Within PBEsol, AlGaP2 (P3m1) is found to have an a-axis lattice constant of 3.847 Å, a unit-cell edge length c of 12.66 Å, a density ρ of 3.247 g/cc and an average nearest-neighbor distance of 2.359 Å.
Within r²SCAN, shandite-type In2Ni3Se2 (ε_biax = +1% in the (0001) plane) is found to have an a-axis lattice constant of 5.477 Å, a unit-cell edge length c of 14.05 Å, a density ρ of 7.693 g/cc, an average nearest-neighbor distance of 2.414 Å, a minimum distance from Ni to its nearest neighbors of 2.266 Å and a longest Ni–neighbour distance in the first coordination sphere of 2.266 Å. Experimentally, unstrained In2Ni3Se2 (R-3m) has a = 5.42, c = 14.214 Å (powder XRD).
Pt2NiZn (Pmmm) (spins alternating (001) planes) was studied in r²SCAN, where its a-axis lattice constant equals 2.800 Å, its cell parameter along the b axis equals 3.517 Å, its unit-cell edge length c equals 5.574 Å, its density ρ equals 15.55 g/cc and its average nearest-neighbor distance equals 2.637 Å.
La8OPd2S3Se2 (C2/m) (at 4.5 gigapascals) was studied in r²SCAN, where its a-axis lattice constant equals 14.28 Å, its cell parameter along the b axis equals 8.078 Å, its unit-cell edge length c equals 8.277 Å, its density ρ equals 6.739 g/cc, its average nearest-neighbor distance equals 2.822 Å and its minimum distance from Se to its nearest neighbors equals 2.952 Å.